In experiments on ZnSiO3 (C2/c), the volume is 11.05 Å³/atom (diffraction). Within DFT-r2SCAN, ZnSiO3 (Amm2) is found to have a V/N of 12.9 Å³ per atom.
Within MACE-MPA-0 (machine-learned potential), CuGa3P2Te2 (No. 115) is found to have a V/N of 24.3 Å³ per atom.
Within GFN1-xTB (tight binding), Si5CGe4 (No. 119) is found to have a V/N of 20.1 Å³ per atom.
Within HISS+SOC, Mg4SnSb (P4/mmm) is found to have a V/N of 26.2 Å³ per atom.
Within DFT-HSE06, Co2Pt8ZnCd (No. 139) (P = 10 GPa) is found to have a V/N of 14.3 Å³ per atom.
LuNbSe4 (P2/c) was studied in DFT-r2SCAN, where its V/N equals 24.4 Å³ per atom.
Within HISS, Na2ZnSnSeTe3 (No. 8) is found to have a V/N of 33.8 Å³ per atom.
Within HISS, BaCaBeSb2 (No. 36) (-0.8% (100) biaxial strain) is found to have a V/N of 29.6 Å³ per atom.
Ca3CoC4 (No. 12) was studied in DFT-r2SCAN, where its V/N equals 15.3 Å³ per atom.
V2MoAl (No. 40) was studied in HSE12+SOC, where its V/N equals 13.9 Å³ per atom.
Within PET-OMAD-S (machine-learned potential), Hg3Zn5S5Se3 (No. 156) is found to have a V/N of 22.5 Å³ per atom.
Within DFT-r2SCAN, γ′-Pt3Al (-2.4% (001) biaxial strain) is found to have a V/N of 14.4 Å³ per atom.